| Formula | Space group | System | experiment | Theory | Result |
|---|---|---|---|---|---|
| orthorhombic Sc6AsPS4 | Pmmn, no. 59 | m/n superlattice, m = 2, n = 2 | - | PET-OMat-S (machine-learned potential) | volume 18.5 Å³/atom |
| cubic MnCo2Ge | Fm-3m, no. 225 | - | ordered moment 3.6 μB (L21, for Mn) | HSE06 | density of states within about 0.4 eV of the Fermi level 0.369 states/eV per atom; spin polarisation near the Fermi level -8.08 %; largest spin moment on one atom 3.563 μB |
| tetragonal tin diselenide | I-42d, no. 122 | - | SnSe2 (P-3m1): band gap 1.23 eV (piezoreflectance and absorption) | evGW@r2SCAN | calculated band gap 2.76 eV |
| orthorhombic Ti3Sn | Cmcm, no. 63 | - | - | HSE06 | calculated band gap 0.00 eV |
| Al2SbAs | P-421m | 2 + 2 superlattice | - | HSE06 | density 3.823 g/cm³; mean distance to the nearest neighbour 2.505 Å; lattice constant a 7.192 Å; lattice constant c 8.417 Å; mean distance from As to its 4 nearest neighbours 2.479 Å; mean distance from Sb to its 4 nearest neighbours 2.657 Å |
| hexagonal MnCrS4 | P-6m2, no. 187 | m/n superlattice, m = 1, n = 1 | - | LDA | magnetic moment 0.17 μB/atom |
| Te2As2S | - | sheet, bilayer, parallel stacking, Te over As | - | r2SCAN+rVV10 | electron affinity 3.95 eV |
| monoclinic MgZnPN3 | Cm, no. 8 | m/n superlattice, m = 1, n = 1 | - | HSE06 | hole mass (harmonic mean over directions) 0.954 m_e |
| orthorhombic Nb2NiRu | Pmmm, no. 47 | m/n superlattice, m = 3, n = 3 | - | r2SCAN | density of states within about 0.4 eV of the Fermi level 0.980 states/eV per atom |
| γ-titanium aluminide | P4/mmm, no. 123 | - | formation enthalpy -72.7 kJ/mol | r2SCAN | formation energy -0.45 eV/atom |
| MgZr2 | R-3m | - | - | PBEsol+SOC | density of states within about 0.4 eV of the Fermi level 0.907 states/eV per atom |
| cubic Sr2CuBi | Fm-3m, no. 225 | - | - | PET-MAD-S 1.6+D3(BJ) (machine-learned potential) | Poisson's ratio (Hill average) 0.292; longitudinal speed of sound in a polycrystal 2.920 km/s; transverse speed of sound in a polycrystal 1.581 km/s; elastic Debye temperature 168.0 K |